We ran PBE on substitutional As on the Si site (next to 3 Co and 6 Ti) in TiCoSi (P-62m) (doped with 11.1% arsenic) and found that its cell parameter a is 6.044 angstrom, its cell length c is 3.703 angstrom, its doped-site bond distance d_avg, averaged over the 9 nearest neighbours is 2.529 angstrom and its lattice volume change on a per-atom basis is 0.457 %.
When substitutional Sb on the Sn site in gamma-SnF2 (P41212) (1-in-8 replacement) is calculated with PBEsol, the cell parameter a is 5.026 angstrom, the cell length c is 8.332 angstrom, the doped-site bond distance d_avg, averaged over the 4 nearest neighbours is 2.147 angstrom and the lattice volume change on a per-atom basis is -0.127 %.
When substitutional Al on the Ge site (site 4 of 4) in ordered PtGe0.5Si0.5 (Pm) (1-in-8 replacement) is calculated with r²SCAN, the cell parameter a is 8.303 angstrom, the lattice parameter b is 3.637 angstrom, the cell length c is 8.324 angstrom, the doped-site bond distance d_avg, averaged over the 8 nearest neighbours is 2.664 angstrom and the lattice volume change on a per-atom basis is -0.454 %.
When Ba3N (P63/mcm) is calculated with PBE, the cell parameter a is 7.710 angstrom and the cell length c is 7.057 angstrom. In the lab, it shows a = 7.642, c = 7.05 Å (293 K).
When Zr3O (P6322) is calculated with PBEsol, the cell parameter a is 5.585 angstrom and the cell length c is 5.156 angstrom. As measured, Zr3O (P6322) has a = 5.617, c = 5.185 Å (powder, doped, neutron diffraction).
We ran PBEsol on NiSi2 (Fm-3m) and found that its cell parameter a is 5.399 angstrom, its crystal density is 4.848 g cm⁻³, its mean NN distance is 2.338 angstrom and its shortest interatomic distance is 2.338 angstrom. Experimentally, NiSi2 (Fm-3m) has a = 5.407 Å (bulk) and a density of 4.83 g/cm³.
When substitutional Sb on the Te site (next to 3 W) in ordered W0.5Mo0.5Te2 (P-6m2) (1-in-16 replacement) is calculated with rev-vdW-DF2, the cell parameter a is 3.532 angstrom, the doped-site bond distance d_avg, averaged over the 3 nearest neighbours is 2.776 angstrom and the lattice volume change on a per-atom basis is -0.780 %.
We ran PBEsol on InGaAl4N6 (Cm) and found that its cell parameter a is 11.71 angstrom, its lattice parameter b is 3.185 angstrom and its cell length c is 7.563 angstrom.
When B3N2P (Cm) is calculated with PBE, the cell parameter a is 13.90 angstrom, the lattice parameter b is 2.678 angstrom, the cell length c is 3.368 angstrom, the crystal density is 2.477 g cm⁻³, the mean NN distance is 1.507 angstrom and the lattice parameter β (conventional cell) is 102.1 °.
We ran PBE on rutile-type IrO2 and found that its cell parameter a is 4.537 angstrom and its cell length c is 3.183 angstrom. In experiments on it, a = 4.505, c = 3.159 Å (powder).
When substitutional Zn on the Ga site in Ga2AlAs3 (Cm) (1-in-10 replacement) is calculated with PBE, the cell parameter a is 7.019 angstrom, the lattice parameter b is 12.22 angstrom, the cell length c is 4.061 angstrom, the doped-site bond distance d_avg, averaged over the 4 nearest neighbours is 2.469 angstrom and the lattice volume change on a per-atom basis is -0.283 %.
We ran rVV10 on SnSSe (P-6m2) and found that its cell parameter a is 3.839 angstrom, its cell length c is 11.47 angstrom, its crystal density is 5.212 g cm⁻³, its mean NN distance is 2.800 angstrom and its mean nearest-neighbour (NN) distance of tin for a coordination number of 6 is 2.800 angstrom.
We ran PBEsol on a (0001) film of Ag (about 7 Å thick) and found that its cell parameter a is 2.852 angstrom, its mean NN distance is 2.852 angstrom and its geometric thickness (center to center of the outermost atoms) is 4.671 angstrom.
We ran PBEsol on substitutional Al on the Ge site (4-fold site) in Ge2SiN4 (R3m) (1-in-8 replacement) and found that its cell parameter a is 5.706 angstrom, its cell length c is 14.02 angstrom, its doped-site bond distance d_avg, averaged over the 4 nearest neighbours is 1.878 angstrom and its lattice volume change on a per-atom basis is 0.280 %.
When MnFeNi6 (P4/mmm) ((001) biaxial strain, ε_∥ = -2%) is calculated with PBEsol, the cell parameter a is 3.429 angstrom and the cell length c is 7.159 angstrom.
When rock-salt InN (Fm-3m) is calculated with PBEsol, the cell parameter a is 4.641 angstrom.